Calculated properties

crystal	space group	case	functional	remark	result	measured
solid hydrogen peroxide (HO)	-	-	HSE06+D3	-	c lattice constant 7.624 Å; crystal density 1.827 g/cm3; mean NN distance 0.992 Å; shortest H–X distance (X in the first shell) 0.992 Å; maximum first-shell H–neighbour separation r_max 0.992 Å	a = 4.06, c = 8 Å (tetragonal), density = 1.71 g/cm³ (solid, solid, given as specific gravity)
rhombohedral BiPSe3	#160	pressure: 3 GPa	r2SCAN+D3(BJ)	-	length of lattice vector a 3.821 Å; c lattice constant 27.42 Å; crystal density 6.854 g/cm3; mean NN distance 2.679 Å; ⟨d⟩ from the P site to its 6 NNs 2.628 Å	-
orthorhombic HfSi	#63	-	HISS	-	volume per atom 16.8 Å^3/atom	HfSi (Pnma): volume = 16.97 Å³/atom (diffraction)
monoclinic Mg3Zn3S2Te3Se	#8	uniaxial ε_[010] = +2%, ε⊥ = 0	DFT-PBEsol	without LO-TO splitting	highest phonon wavenumber at q = 0 (without LO–TO splitting) 318 cm^-1	-
bromellite (BeO)	-	-1% strain applied along the [1-100] axis	Tersoff (force field)	-	volume per atom 7.4 Å^3/atom	unstrained BeO (P63mc): volume = 6.90 Å³/atom (diffraction)
triclinic CdGaAlSSe3	#1	-	DFT-PBEsol	-	Debye temperature ΘD from the average sound velocity 240.1 K	-
cubic Ti8CO	#225	-	SCAN	-	calculated Eg 0.00 eV	-
Hf3Ru2Au	P4/mmm	-	WC	-	DOS near EF (about ±0.2 eV) 0.518 states/eV per atom	-